Calculated properties

Pb2CrO5 (C2/m)
functional: G0W0 from r²SCAN (with r²SCAN's spin-orbit coupling added)
calculated G0W0+SOC direct band gap: 3.68 eV
calculated energy difference between the lowest direct and fundamental quasiparticle gaps (G₀W₀ including spin–orbit coupling): 0.23 eV

In₆Se₇ (P2₁/m, monoclinic)
functional: r²SCAN+rVV10
cell volume per atom: 25.7 A^3/atom
measured: In6Se7 (P21): volume = 25.55 Å³/atom (diffraction)